1. C49 titanium disilicide: LDA volume 13.7 Å³ per atom; vs lab value: TiSi2 (Fddd): volume = 14.14 Å³/atom (diffraction)
2. GaCoIrSc [F-43m, #216]: WC density of states within about 0.2 eV of the Fermi level 0.267 states/eV per atom, mean Fermi velocity 3.145 10⁵ m/s
3. ordered Sn0.25Si0.75 [P-4m2, #115], +3% uniaxial strain parallel to [100]: r²SCAN energy relative to the unstrained cell 8.519 meV/atom, uniaxial stress, positive in tension 3.814 GPa
4. Ni2AuIn2 [P3m1]: SG4 volume 16.6 Å³ per atom
5. Sr5MgO6 [C2/m], +3% biaxial strain in the (100) plane, other dimensions held: PET-MAD-S 1.6+D3(BJ) (machine-learned potential) energy relative to the unstrained cell 19.61 meV/atom, mean in-plane stress, positive in tension 6.270 GPa
6. Ir6Al2B [Fm-3m]: PET-MAD-S 1.6 (machine-learned potential) longitudinal speed of sound in a polycrystal 5.126 km/s, transverse speed of sound in a polycrystal 2.722 km/s, elastic Debye temperature 379.6 K
7. Sn2LaNaO6 [R3, #146]: PBEsol mean electronic relative permittivity 4.610, long-wavelength refractive index (mean over directions) 2.147, birefringence (extraordinary less ordinary index) -0.040
8. GaZn2SrGe [Imm2, #44]: HISS computed band gap 0.00 eV
9. VTa2N3 [Ima2, #46]: r²SCAN formation energy -1.26 eV per atom
10. ordered Cd0.25Zn0.75O [R3m, #160], -2.4% (11-20) biaxial strain: SevenNet-l3i5 (machine-learned potential) energy relative to the unstrained cell 8.597 meV/atom, mean in-plane stress, positive in tension -4.148 GPa
11. AlScYZn [F-43m, #216]: SevenNet-0 (machine-learned potential) longitudinal speed of sound in a polycrystal 4.542 km/s, transverse speed of sound in a polycrystal 1.988 km/s, elastic Debye temperature 241.1 K
12. Ga2AgAsS2 [I-4m2, #119], under an applied pressure of 1 GPa: HSE06 computed band gap 1.24 eV
13. WV2HfO10 [P4, #75]: r²SCAN (remark: without LO-TO splitting) highest zone-center phonon 1001 cm⁻¹
14. Al2Se5 [I4/m], -1% uniaxial strain along [100]: evGW0@r2SCAN computed smallest direct gap 2.927 eV
15. Zn3CdS3Se [Pmm2, #25]: PBEsol lowest optical phonon at the zone centre (negative if imaginary) 50.15 cm⁻¹, mean electronic relative permittivity 6.543, long-wavelength refractive index (mean over directions) 2.558
16. AlGaNAs [P2221, #17], -2% (010) biaxial strain: LDA (remark: doubtful: the average over energy may be far from the value at the Fermi level itself, and can even change the other way) density of states within about 0.2 eV of the Fermi level 0.175 states/eV per atom
17. RbCdTlCl6 [P312]: r²SCAN electron effective mass 1.06 electron masses
18. Sr6S5 [C2/m, #12]: HSE06 computed band gap 0.73 eV
19. PtNbS2Se2 [P-3m1, #164]: BEEF-vdW (remark: doubtful: it relaxed to a cell whose proportions differ from the given one's by over 8%) formation energy -0.65 eV per atom
20. CrMgBr6 [R-3, #148]: HSE06 elastic constant C44 -6.11 GPa, largest spin moment on one atom 3.010 μB
21. CuPtAg [P4/nmm, #129]: PBEsol volume 14.3 Å³ per atom
22. Zn2CdMg2O5 [R-3m, #166]: BEEF-vdW hole mass (harmonic mean over directions) 1.288 m_e
23. ordered NiSn1.25Ge0.75 [P-43m, #215]: HSE06 volume 18.2 Å³ per atom
24. PtTiS3Se [P3m1, #156], +1.6% (0001) biaxial strain: MS0 computed smallest direct gap 0.239 eV